Computed values

Within DFT (r2SCAN), orthorhombic Cs3CdGaO4 (No. 19) is found to have a K0 of 33 GPa.

hexagonal VPt3 (No. 194) was studied in DFT (r2SCAN), where its K0 equals 255 GPa.

trigonal Ta4Be2C5 (No. 164) was studied in DFT (r2SCAN), where its K0 equals 306 GPa.

Within DFT (r2SCAN), monoclinic Y2MgHfO6 (No. 14) is found to have a K0 of 162 GPa.

Within DFT (r2SCAN), Zn7Ga24O4N26 (Imm2) is found to have a K0 of 93 GPa.

Within r²SCAN+rVV10, hexagonal InTe (No. 194) is found to have a K0 of 48 GPa. In experiments on InTe (I4/mcm), the bulk modulus is 28.7 GPa (high-pressure diffraction).

trigonal Mg4Ti2O3N3 (No. 164) was studied in DFT (r2SCAN), where its K0 equals 201 GPa.

Within DFT (r2SCAN), monoclinic Cu5S2Cl3 (No. 8) is found to have a K0 of 50 GPa.